First-principles data

Within MACE-MPA-0+D3(BJ) (machine-learned potential), Al8Te2Se3S3 [P3m1] is found to have a cell volume per atom of 25 Å³ per atom.
ZrNb2N3 [Immm] was studied in MACE-MPA-0 (machine-learned potential), where its cell volume per atom equals 11 Å³ per atom.
Nb was studied in DFT (PBEsol) (remark: doubtful), where its cell volume per atom equals 17 Å³ per atom. Experimentally, Nb (Im-3m) has a volume of 17.98 Å³/atom (diffraction).
Within DFT (LDA), Sn2GeSiN4 [Pmc21] is found to have a cell volume per atom of 13 Å³ per atom.
Within DFT (PBEsol), 2H-GaP (-1% (10-10) biaxial strain) is found to have a cell volume per atom of 20 Å³ per atom. In the lab, unstrained GaP (F-43m) shows a volume of 20.24 Å³/atom (diffraction).
BaGe [Cmcm] (-2% uniaxial deformation along [001]) was studied in PET-OMat-S (machine-learned potential), where its cell volume per atom equals 34 Å³ per atom. Measurements on unstrained BaGe (Cmcm) find a volume of 32.45 Å³/atom (diffraction).
Within DFT (PBE), ZnSe [P3m1] is found to have a cell volume per atom of 23 Å³ per atom. In the lab, ZnSe (F-43m) shows a volume of 22.55 Å³/atom (diffraction).
Zr2C [R-3m] was studied in DFT (PBEsol), where its cell volume per atom equals 17 Å³ per atom.